First-principles data

With WC, we obtain for InAlO3 (R3c) (on the lattice of BiAlO3) a calculated Eg of 1.8 eV.
With HSE06 hybrid DFT, we obtain for PbSiCSe (R3m) (at 2 GPa) a calculated Eg of 1.3 eV.
Calculations on rock salt yttrium nitride (Fm3̄m) with GW (G0W0 from PBE) yield a calculated Eg of 0.7 eV. Measurements on it find a band gap of 1.5 eV.
With HSE06 hybrid DFT, we obtain for ZrSiC2 (P63mc) a calculated Eg of 1.2 eV.
Calculations on YSc2Al2N5 (Imm2) with DFT (PBEsol) yield a calculated Eg of 0.4 eV.
With DFT (PBE), we obtain for Be₃ZnO₄ (Amm2) a calculated Eg of 3.7 eV.
Calculations on ordered Mg₀.₅Cd₀.₂₅Zn₀.₂₅O (P4/mmm) ((110) plane strained biaxially by +1%) with HSE06@PBE yield a calculated Eg of 1.7 eV.
Calculations on HfO2 (P42/nmc) with mBJ yield a calculated Eg of 6.4 eV. In the lab, HfO2 (P21/c) shows a band gap of 5.9 eV.